DFT results

When β-Zn₂V₂O₇ (-3.6% uniaxial deformation along [100]) is calculated with PBE0, the calculated VBM–CBM gap is 4.09 eV. We ran PW91 on Au1 Cu3 Ge4 (P2/m, monoclinic) and found that its density of electronic states g(E) within roughly 0.2 eV on either side of the Fermi level is 0.348 states/eV per atom. When In3GaP2As2 (Cm) (+1% uniaxial strain along [010], other dimensions held) is calculated with HSE06@PBE, the calculated direct band gap is 0.797 eV. When Mg1 O6 Zn5 (P3m1, trigonal) (-3% biaxial strain parallel to (101̄0)) is calculated with DFT-PBEsol, the lattice parameter c is 15.12 Å, the calculated density is 5.361 g/cm3, the nearest-neighbor distance averaged over all atoms is 1.956 Å, the minimum first-shell distance around Mg is 1.947 Å, the d_max from Mg to its first coordination shell is 1.965 Å and the strain along the (101̄0) plane normal is 3.428 %. When F4 In1 Mn1 (P4̄3m, cubic) is calculated with DFT-PBEsol (remark: not the ground state), the cell volume per atom is 17.9 Å³/atom. When Cs2 I6 Pt1 (Fm3̄m, cubic) is calculated with WC, the calculated direct band gap is 0.526 eV. Measurements on Cs2 I6 Pt1 (Fm-3m) find an optical gap of 1.3 eV (powder, UV-vis-NIR with integrating sphere). We ran PET-OMAD-S (machine-learned potential) on Al1 As6 Ga5 (Cm, monoclinic) and found that its cell volume per atom is 22.8 Å³/atom. When rhodochrosite (MnCO3) (R-3c) (-1% biaxial strain in the (10-10) plane) is calculated with DFT-r2SCAN, the highest spin moment of any atom is 4.558 μ_B, the E_strain is 1.071 meV per atom and the mean in-plane stress (negative in compression) is -1.819 GPa. Experimentally, unstrained MnCO3 (calcite, R-3c) has an ordered moment of 5 μB (for Mn). We ran DFT-r2SCAN on Ti (Fm3̄m, cubic) and found that its density of electronic states g(E) within roughly 0.2 eV on either side of the Fermi level is 1.562 states/eV per atom, its mean Fermi speed is 3.515 10⁵ m/s, its arithmetic mean of the Voigt and Reuss shear moduli is 39.54 GPa, its E_Hill is 106.3 GPa, its elastic tensor component C11 is 137.8 GPa and its elastic tensor component C12 is 101.8 GPa. In the lab, Ti (P63/mmc) shows a shear modulus of 43.8 GPa (293 K, isotropic aggregate) and a Young's modulus of 115.7 GPa (293 K). We ran DFT-PBE on O6 Pb1 Sn1 Zr2 (P4/mmm, tetragonal) (remark: doubtful) and found that its m_h* (harmonic average over directions) is 0.440 m_0. When Ni1 P1 S3 (C2/m, monoclinic) (sheared by +4.5% between the [100] and [010] axes) is calculated with PBE+D3(BJ), the m_h* (harmonic average over directions) is 0.780 m_0, the highest spin moment of any atom is 1.077 μ_B, the E_strain is 6.145 meV per atom and the shear stress component is 2.467 GPa. As measured, unstrained Ni1 P1 S3 (monoclinic layered honeycomb, C2/m) has an ordered moment of 1.05 μB (for Ni, quoted from earlier experiment). We ran DFT (LDA) on YBCO (YBa2Cu3O7) (-3% biaxial strain in the (010) plane) and found that its density of electronic states g(E) within roughly 0.4 eV on either side of the Fermi level is 0.357 states/eV per atom.